How well do first-principles methods describe linarite (PbCu(SO4)(OH)2)?

Volume
- calculated, r2SCAN+rVV10: 11.12 Å³/atom
- calculated, r2SCAN+U+rVV10: 11.12 Å³/atom
- expt.: 11.35 Å³/atom (diffraction)

Curie-Weiss temperature
- calculated, r2SCAN+U+rVV10: 25 K
- expt.: 27 K (from the ²⁰⁷Pb NMR shift, on a natural single crystal)

Density
- calculated, r2SCAN+U+rVV10: 5.44 g/cm³
- calculated, r2SCAN+rVV10: 5.44 g/cm³
- expt.: 5.35 g/cm³ (linarite, from specific gravity)
- expt.: 5.3 g/cm³ (linarite)